Calculated properties

Within DFT-PBE, HfSnO4 [Cmmm] is found to have a lattice constant a of 6.853 Å, a lattice constant b of 6.903 Å, a c lattice constant of 3.226 Å, a density ρ of 7.861 g cm⁻³, a mean nearest-neighbour distance of 2.093 Å and a minimum nearest-neighbour distance of 2.090 Å. Experimentally, Li2AgIn (F-43m) has a = 6.58 Å (X-ray powder diffraction). Within DFT-PBEsol, Li2AgIn [F-43m] is found to have a lattice constant a of 6.485 Å. Within DFT-r2SCAN, S substituting for N (site 2 of 6) in Ga4ScAlN6 [Cm] (1 in 18) is found to have a lattice constant a of 12.01 Å, a lattice constant b of 3.238 Å, a c lattice constant of 7.752 Å, an average of the 4 shortest interatomic distances from the doping site of 2.329 Å and a volumetric strain based on volume per atom of 3.756 %. Within DFT-PBEsol, Al2B3P5 [Cm] is found to have a lattice constant a of 11.63 Å, a lattice constant b of 3.414 Å, a c lattice constant of 8.498 Å, a density ρ of 2.716 g cm⁻³, a mean nearest-neighbour distance of 2.051 Å and a lattice angle β of the conventional cell of 119.0 deg. Within PBE+D3(BJ), Mg substituting for Li in LiInO2 [P4/nmm] (under +1.5% of biaxial strain in the (001) plane (on the ordered crystal's own axes), 25% Mg) is found to have a lattice constant a of 3.374 Å, a c lattice constant of 8.450 Å, an average of the 4 shortest interatomic distances from the doping site of 1.921 Å and a volumetric strain based on volume per atom of 1.998 %. Within DFT-r2SCAN, Cl substituting for N (site 1 of 4) in Hf6ZrN7 [C2/m] (14.3% Cl) is found to have a lattice constant a of 11.09 Å, a lattice constant b of 3.183 Å, a c lattice constant of 9.934 Å, an average of the 6 shortest interatomic distances from the doping site of 2.625 Å and a volumetric strain based on volume per atom of 7.872 %. WSeTe [R3m] was studied in PBE+D3(BJ), where its lattice constant a equals 3.395 Å, its c lattice constant equals 19.90 Å, its density ρ equals 9.793 g cm⁻³, its mean nearest-neighbour distance equals 2.603 Å and its average layer spacing d_avg equals 6.633 Å. Ga on the Sn site in alpha-SnS (12.5% Ga-doped) was studied in rev-vdW-DF2, where its lattice constant a equals 11.23 Å, its lattice constant b equals 3.953 Å, its c lattice constant equals 4.326 Å, its average of the 3 shortest interatomic distances from the doping site equals 2.449 Å and its volumetric strain based on volume per atom equals -2.316 %. HfMoN2 [P-6m2] was studied in DFT-r2SCAN, where its lattice constant a equals 3.618 Å and its c lattice constant equals 4.442 Å. N substituting for S (site 1 of 4) in TaNb3S4Se4 [P3m1] (8.33% N) was studied in PBE+D3(BJ), where its lattice constant a equals 3.356 Å, its c lattice constant equals 23.93 Å, its average of the 3 shortest interatomic distances from the doping site equals 2.040 Å and its volumetric strain based on volume per atom equals -0.541 %. Within DFT-PBE, S substituting for As (next to 4 Al) in GaAl2PAs2 [P3m1] (1 in 8) is found to have a lattice constant a of 4.003 Å, a c lattice constant of 9.756 Å, an average of the 4 shortest interatomic distances from the doping site of 2.471 Å and a volumetric strain based on volume per atom of -0.439 %. Zr2TaNb5N5 [Pmm2] was studied in DFT-r2SCAN, where its lattice constant a equals 4.415 Å, its lattice constant b equals 4.435 Å and its c lattice constant equals 8.740 Å. CoPtSi2 [Pmc21] was studied in DFT-r2SCAN, where its lattice constant a equals 3.384 Å, its lattice constant b equals 5.915 Å and its c lattice constant equals 5.273 Å. C on the F site in Ta2F [Fmmm] (site fraction 1/12) was studied in DFT-r2SCAN, where its lattice constant a equals 3.377 Å, its lattice constant b equals 4.368 Å, its c lattice constant equals 12.96 Å, its average of the 2 shortest interatomic distances from the doping site equals 2.061 Å and its volumetric strain based on volume per atom equals -0.131 %. Within DFT-PBEsol, Si2CGe [P-4m2] is found to have a lattice constant a of 3.411 Å and a c lattice constant of 5.114 Å. Within DFT-PBE, Pd on the Ag site in AgAl [P-6m2] (5.56% Pd-doped) is found to have a lattice constant a of 2.954 Å, a c lattice constant of 4.434 Å, an average of the 12 shortest interatomic distances from the doping site of 2.842 Å and a volumetric strain based on volume per atom of -0.873 %. Bi on the Pb site in rock-salt PbTe [Fm-3m] (site fraction 1/16) was studied in DFT-r2SCAN, where its lattice constant a equals 6.532 Å, its average of the 6 shortest interatomic distances from the doping site equals 3.217 Å and its volumetric strain based on volume per atom equals -0.241 %. Within DFT-PBE, MoSiC2 [P3m1] is found to have a lattice constant a of 3.118 Å, a c lattice constant of 5.575 Å, a density ρ of 5.239 g cm⁻³, a mean nearest-neighbour distance of 1.938 Å and a minimum nearest-neighbour distance of 1.889 Å. Al on the Sn site (next to 3 S and 3 Se) in Sn4S5Se3 [R3m] (site fraction 1/8) was studied in DFT-r2SCAN, where its lattice constant a equals 7.433 Å, its c lattice constant equals 18.41 Å, its average of the 6 shortest interatomic distances from the doping site equals 2.530 Å and its volumetric strain based on volume per atom equals -2.298 %. C on the N site (site 2 of 2) in δ-MoN [P63mc] (site fraction 1/16) was studied in DFT-PBEsol, where its lattice constant a equals 5.687 Å, its c lattice constant equals 5.630 Å, its average of the 6 shortest interatomic distances from the doping site equals 2.149 Å and its volumetric strain based on volume per atom equals 0.203 %. In2GaSb3 [Cm] was studied in DFT-r2SCAN, where its lattice constant a equals 7.852 Å, its lattice constant b equals 13.61 Å and its c lattice constant equals 4.527 Å. Within rev-vdW-DF2, CuAgLi2H4O4 [P2] is found to have a lattice constant a of 5.187 Å, a lattice constant b of 3.035 Å and a c lattice constant of 8.370 Å. Within DFT-PBEsol, vanadium on the Nb site in Ti2NbN3 [I4/mmm] (site fraction 1/5) is found to have a lattice constant a of 3.007 Å, a c lattice constant of 12.74 Å, an average of the 6 shortest interatomic distances from the doping site of 2.092 Å and a volumetric strain based on volume per atom of -1.500 %. Within r2SCAN+D3(BJ), Br on the O site in montroydite (HgO) (site fraction 1/16) is found to have a lattice constant a of 6.796 Å, a lattice constant b of 5.674 Å, a c lattice constant of 3.620 Å, an average of the 2 shortest interatomic distances from the doping site of 2.694 Å and a volumetric strain based on volume per atom of 7.155 %. Experimentally, GeCrTe3 (R-3) has a = 6.829, c = 20.58 Å (powder X-ray diffraction) and a density of 6.091 g/cm³ (trigonal, 293 K, calculated from X-ray cell). Within PBE+D3(BJ), GeCrTe3 [R-3] is found to have a lattice constant a of 6.822 Å, a c lattice constant of 19.69 Å, a density ρ of 6.369 g cm⁻³, a mean nearest-neighbour distance of 2.590 Å and an average layer spacing d_avg of 6.565 Å. Within DFT-PBE, CsRbTeBr6 [F-43m] is found to have a lattice constant a of 11.21 Å. Within DFT-PBE, Bi on the Si site in WSiC2 [P63mc] (25% Bi-doped) is found to have a lattice constant a of 3.168 Å, a c lattice constant of 11.98 Å, an average of the 4 shortest interatomic distances from the doping site of 2.523 Å and a volumetric strain based on volume per atom of 10.38 %. When Ge2Sb2Te5 (trigonal, P-3m1) is measured, the density is 6.441 g/cm³ (X-ray density). Within DFT-r2SCAN, Ge2Sb2Te5 [Cm] is found to have a lattice constant a of 13.59 Å, a lattice constant b of 6.083 Å, a c lattice constant of 9.589 Å, a density ρ of 5.954 g cm⁻³, a mean nearest-neighbour distance of 2.817 Å and a lattice angle β of the conventional cell of 133.8 deg. Within PBE+D3(BJ), Bi on the Se site (site 3 of 3) in Nb2Se3Te [P3m1] (8.33% Bi-doped) is found to have a lattice constant a of 3.468 Å, a c lattice constant of 12.64 Å, an average of the 3 shortest interatomic distances from the doping site of 2.963 Å and a volumetric strain based on volume per atom of 1.131 %. Within DFT-PBEsol, S on the Cl site in YOCl [P4/nmm] (biaxial ε∥ = -1.5% on (001), doping level 1/8) is found to have a lattice constant a of 3.806 Å, a c lattice constant of 6.768 Å, an average of the 18 shortest interatomic distances from the doping site of 3.266 Å and a volumetric strain based on volume per atom of 0.610 %. Pd4ZnAl [Pmn21] was studied in DFT-PBEsol, where its lattice constant a equals 4.069 Å, its lattice constant b equals 5.368 Å, its c lattice constant equals 7.739 Å, its density ρ equals 10.18 g cm⁻³, its mean nearest-neighbour distance equals 2.550 Å and its minimum nearest-neighbour distance equals 2.543 Å. Within DFT-PBE, Ta substituting for Ir (site 1 of 2) in WIr3O8 [Immm] (1 in 6) is found to have a lattice constant a of 6.255 Å, a lattice constant b of 6.534 Å, a c lattice constant of 6.638 Å, an average of the 6 shortest interatomic distances from the doping site of 2.017 Å and a volumetric strain based on volume per atom of 1.326 %.